tetragonal InTe (I4/mcm), +0.8% uniaxial strain along [001] by HISS => theoretical lowest direct bandgap 0.499 eV, median energy of optical excitations 3.493 eV; vs experiment: unstrained InTe (I4/mcm): band gap = 0.22 eV (polycrystal, optical absorption)